Simulation summary

Compound  Symmetry  Case  Method  Remark  Average volume per atom [Å^3/atom]  lab value
Ga$_5$FeY$_3$  P$\bar{6}$2m  -  r2SCAN meta-GGA  doubtful  19  -
AlIn$_2$YSb$_4$  I4/mmm  -  DFT (PBEsol)  -  27  -
Hg3Bi2S2Cl8  C2/m  -0.8% biaxial strain in the (100) plane  rev-vdW-DF2  -  27  unstrained Hg3Bi2S2Cl8 (C2/m): volume 26.40 Å³/atom (293 K, diffraction)
Fe$_3$RuTi$_4$  I4/mmm  (001) in-plane biaxial strain of -1.5%  r2SCAN meta-GGA  -  13  -
WN  P6$_3$mc  (0001) in-plane biaxial strain of -0.8%  r2SCAN meta-GGA  -  10  unstrained WN (P-6m2): volume 10.23 Å³/atom (diffraction)
KInF3  R3  -  HSE06 hybrid DFT  -  20  -
AuAgNa$_2$S$_2$  P$\bar{6}$m2  -  PET-OMat-S (machine-learned potential)  -  22  -
AlCuMg$_2$Se$_4$  I$\bar{4}$2m  -  DFT (PBEsol)  -  24  -
RbKPb2Sb2  No. 156  -  PET-MAD-S 1.6 (machine-learned potential)  -  39  -
Ca$_3$GeO$_5$  P$\bar{4}$3m  (001) in-plane biaxial strain of -0.5%  r2SCAN meta-GGA  -  14  -
Ru$_3$TaTi$_2$  Cmmm  -  PET-MAD-S 1.6 (machine-learned potential)  -  15  -
PtCr$_3$  Pm$\bar{3}$m  -  DFT-LDA  -  12  PtCr3 (Pm-3n): volume 13.03 Å³/atom (diffraction)
CrO$_2$Cl$_2$  P2$_1$  at 1.5 gigapascals  r2SCAN+D3(BJ)  -  19  -
Ru$_3$Ir  Pm$\bar{3}$m  -  SevenNet-l3i5 (machine-learned potential)  -  14  -
InBa$_4$  I4/m  -  r2SCAN+SOC  -  54  -
Rh$_2$NpGe$_2$  I4/mmm  uniaxial strain ε = +3% along [001]  BEEF-vdW  doubtful: the cell isn't fully relaxed  19  -
Ga$_3$Co$_2$V$_3$  P$\bar{6}$2m  -  DFT (PBEsol)  -  13  -
AlTlCu$_2$Se$_4$  Ama2  -  MACE-MPA-0 (machine-learned potential)  -  24  -
Na$_2$SiSe$_3$  Cmc2$_1$  -  HSE06 hybrid DFT  -  28  -
SC16 GaAs  -  -  PET-MAD-S 1.6 (machine-learned potential)  -  21  GaAs (F-43m): volume 22.59 Å³/atom (diffraction)
VWTa$_2$Se$_8$  P3m1  -  r2SCAN+rVV10  -  22  -
HgCd$_2$S$_2$Te  Cm  at 2 gigapascals  r2SCAN meta-GGA  -  28  -
CuDyOSe  P4/nmm  (100) in-plane biaxial strain of -2.25%  DFT (PBEsol)  -  15  -
Rh$_4$Pt  I4/m  -  r2SCAN meta-GGA  -  14  -